Compound; Symmetry; Case; Functional; Volume [Å³ per atom]; measured
hexagonal Ta2MnCo3; P6_3/mmc; -; r2SCAN+rVV10; 12.8; -
ZnSbCl7; C2/m; -; r2SCAN+rVV10; 23.9; -
monoclinic CoSb2; -; -; r2SCAN+rVV10; 19.8; -
monoclinic Zr3C; Cm; nonmagnetic calculation; r²SCAN; 18.8; -
monoclinic Fe18O25(OH)4; C2; -; r2SCAN+U+rVV10; 10.1; -
cubic Sc3S4; Fd-3m; -; r²SCAN; 22.0; -
2H-TaSe2; P6_3/mmc; nonmagnetic calculation; r2SCAN+rVV10; 22.4; TaSe2 (P63/mmc): volume = 21.58 Å³/atom (diffraction)
monoclinic Lu2TaMnC3; Cm; -; r²SCAN; 14.1; -